At the r2SCAN0 level, FeSi-type RuGe shows a unit-cell parameter a of 4.805 Å. Experimentally, it has a = 4.846 Å (FeSi type, x-ray diffraction). According to PBE+D3, EuIrGe3 (space group I4mm) has a cell volume per atom of 19 A^3/atom. At the PBE level, antifluorite magnesium germanide shows a cell volume per atom of 22 A^3/atom. According to revTPSS, V5Ge3 (space group I4/mcm) has a ΔH_f of -0.5 eV atom⁻¹. In the lab, it shows a formation enthalpy of -331.8 kJ/mol (tetragonal, 298 K). At the PBEsol level, SrIn2O4 (space group Pnma) shows a unit-cell parameter a of 9.807 Å, a b of 3.275 Å and a cell length c of 11.501 Å. When it is measured, a = 9.809, b = 3.265, c = 11.449 Å (diffraction, on the paper's own axes). According to r2SCAN+D3, perovskite KZnF3 (space group Pm-3m) has an elastic constant C33 of 150 GPa, an elastic constant C44 of 37.4 GPa and an elastic constant C66 of 37.4 GPa. As measured, KZnF3 (Pm-3m) has a C44 of 38.1 GPa. At the HSE06+D3 level, lithium borohydride (space group Pnma) shows a ΔH_f of -0.4 eV atom⁻¹. Measurements on LiBH4 (Pnma) find a formation enthalpy of -46.37 kcal/mol (298 K). According to HSE06+D3, erbium aluminum garnet (Er3Al5O12) has a ΔH_f of -3.5 eV atom⁻¹. According to r2SCAN, corrected for spin-orbit coupling, stibnite antimony sulfide has a ΔH_f of -0.3 eV atom⁻¹. In the lab, it shows a formation enthalpy of -157.7 kJ/mol, or -0.3269 eV/atom (298 K). At the r²SCAN level, K2Ca(CO3)2 (space group R-3m) shows a cohesion energy of 5.44 eV atom⁻¹. According to r2SCAN+D4, spinel ZnSc2S4 has a unit-cell parameter a of 10.455 Å. Experiment gives it a = 10.483 Å (spinel). At the r2SCAN+D4 level, α-manganese(II) sulfide (space group Fm-3m) shows a cell volume per atom of 17 A^3/atom. As measured, it has a volume of 17.82 Å³/atom (diffraction).